Simulation summary

With GGA-PBE, we obtain for Ni₉Pt₂Fe [P4/mmm] ((110) in-plane biaxial strain of +1%) a density of states within about 0.4 eV of the Fermi level of 1.224 states/eV per atom, a spin polarisation near the Fermi level of -55.37 % and a largest spin moment on one atom of 2.828 μB.
Calculations on ZrSSe [P3m1] (using the SnSSe cell parameters) with PBE+D3(BJ) yield a shear modulus (Hill average) of 23.62 GPa, a Young's modulus (Hill average) of 56.46 GPa, an elastic constant C11 of 111.1 GPa, an elastic constant C12 of 19.51 GPa and an elastic constant C13 of 6.27 GPa.
With r²SCAN, we obtain for In₆SbAs₅ [P3m1] (uniaxial [0001] strain of -3%) a calculated band gap of 0.0 eV.
With PBE+D3(BJ), we obtain for InB₂As₃ [P-3m1] a density of states within about 0.4 eV of the Fermi level of 0.363 states/eV per atom.
Calculations on 4H-SiC [P63mc] (-0.75% biaxial strain in the (0001) plane) with Vashishta (force field) yield an energy relative to the unstrained cell of 1.675 meV/atom and a mean in-plane stress, positive in tension of -3.535 GPa.
Calculations on Sr3HfTiO7 [I4mm] (+1.5% uniaxial strain along [001], other dimensions held) with GGA-PBEsol yield a mean distance to the nearest neighbour of 2.139 Å, a shortest distance from O to its first shell of neighbours of 1.931 Å and a longest distance from O to its first shell of neighbours of 2.113 Å.
Calculations on YSc₄N₅ [Immm] with r²SCAN yield a formation energy of -2.1 eV per atom.
With PET-OMAD-S (machine-learned potential), we obtain for beta-trisilicon tetranitride ((11-20) in-plane biaxial strain of +0.8%) a volume of 11 Å³ per atom. In the lab, unstrained Si3N4 (P63/m) shows a volume of 10.42 Å³/atom (diffraction).
With GGA-PBEsol, we obtain for NiCo₂Mo₂ [I4/mmm] ((110) in-plane biaxial strain of +1.5%) a net magnetic moment of 0.5 μB per atom.
Calculations on Ir₂AgNi [P4mm] with r²SCAN yield a calculated band gap of 0.0 eV.
With GGA-PBEsol, we obtain for MnCo₂Fe₃ [P-3m1] ((10-10) in-plane biaxial strain of +1%) a density of states within about 0.2 eV of the Fermi level of 0.953 states/eV per atom, a spin polarisation near the Fermi level of 36.07 %, a largest spin moment on one atom of 2.648 μB, an energy relative to the unstrained cell of 2.645 meV/atom and a mean in-plane stress, positive in tension of 3.731 GPa.
With GGA-PBE, we obtain for K2TaNbO6 [P4mm] (+1.5% uniaxial strain along [100]) a lattice constant c of 8.162 Å, a density of 5.590 g/cm³, a mean distance to the nearest neighbour of 2.128 Å, a shortest distance from O to its first shell of neighbours of 1.886 Å, a longest distance from O to its first shell of neighbours of 2.039 Å and a mean transverse strain of -0.435 %.
Calculations on zinc-blende beryllium selenide with PET-MAD-S 1.6 (machine-learned potential) yield a volume of 17 Å³ per atom.
Calculations on Cd₃ZnS₄ [Cm] with GGA-PBEsol yield a formation energy of -0.7 eV per atom.
Calculations on TiRu₂CaO₆ [R32] with GGA-PBE yield a density of 5.778 g/cm³, a mean distance to the nearest neighbour of 1.982 Å, a lattice constant a of 5.508 Å, a lattice constant c of 12.67 Å and a mean distance from the Ti site to its 3 nearest neighbours of 1.927 Å.
With GGA-PBE, we obtain for ZrWO5 [P1] (remark: doubtful) a hole mass (harmonic mean over directions) of 2.430 m_e.
Calculations on SnSiO4 [Cmmm] (+0.5% biaxial strain in the (010) plane) with GGA-PBEsol yield a longest distance from O to its first shell of neighbours of 2.275 Å and a strain normal to the (010) plane of -0.113 %.
With GGA-PBEsol, we obtain for InBAsP [Pmm2] a density of states within about 0.2 eV of the Fermi level of 0.264 states/eV per atom, a shear modulus (Hill average) of 26.61 GPa and a Young's modulus (Hill average) of 72.54 GPa.
Calculations on BiPb₂Hf₂Sr₂ [Cc] (shear strain of +1.5% between the [001] and [010] directions) with GGA-PBE yield a mean distance to the nearest neighbour of 3.056 Å, a shortest distance from Bi to its first shell of neighbours of 3.015 Å and a longest distance from Bi to its first shell of neighbours of 3.410 Å.
Calculations on SrC₂N₂O₂ [C2/c] with HSE06@PBE yield a calculated band gap of 6.7 eV.
With r²SCAN, we obtain for InTi₆Sb [P-6m2] (P = 7.5 GPa) a volume of 17 Å³ per atom.
With GGA-PBE, we obtain for Ni₃Ru [Pmmn] a density of states within about 0.2 eV of the Fermi level of 1.781 states/eV per atom.
With PBE+D3(BJ), we obtain for AuSbS2 [C2/m] (at 4 GPa) (remark: doubtful) a density of states at the Fermi level of 0.314 states/eV per atom and a mean Fermi velocity of 7.037 10⁵ m/s.
With GGA-PBEsol, we obtain for In2PAs [P3m1] (P3m1 order with 50% unlike pairs) a lattice constant a of 4.222 Å, a lattice constant c of 13.87 Å, a density of 5.204 g/cm³ and a mean distance to the nearest neighbour of 2.572 Å.
Calculations on h-barium metatitanate (uniaxial [0001] strain of +2%) with HSE yield a calculated band gap of 3.3 eV. When unstrained BaTiO3 (perovskite, P4mm) is measured, the band gap is 3.22 eV.
With PET-OMat-S (machine-learned potential), we obtain for LaYH6O6 [P-6] (+1.2% biaxial strain in the (0001) plane) a volume of 10 Å³ per atom.
With GGA-PBEsol, we obtain for PdPtV₆ [P4/mmm] (remark: doubtful: it includes the strain energy of another functional's geometry) a formation energy of -0.2 eV per atom.
Calculations on LiGa [Fd-3m] with LDA yield a lowest optical phonon at the zone centre (negative if imaginary) of 186.9 cm⁻¹.
Calculations on FeMnGe₄ [I422] ((100) in-plane biaxial strain of -1%) with GGA-PBE yield a density of states within about 0.2 eV of the Fermi level of 0.499 states/eV per atom, a spin polarisation near the Fermi level of -26.38 % and a largest spin moment on one atom of 1.584 μB.
Calculations on Nb₃Eu₂RbO₁₀ [P4/mmm] with PBE+U yield a lattice constant a of 3.991 Å and a lattice constant c of 15.46 Å.
With PET-MAD-S 1.6 (machine-learned potential), we obtain for zinc-blende GaSb [F-43m] a formation energy of -0.2 eV per atom. In experiments on it, the formation enthalpy is -41.8 kJ/mol (298 K).
Calculations on CsPbBr2I [Imma] (C2/m order) with HSE yield a calculated band gap of 2.0 eV.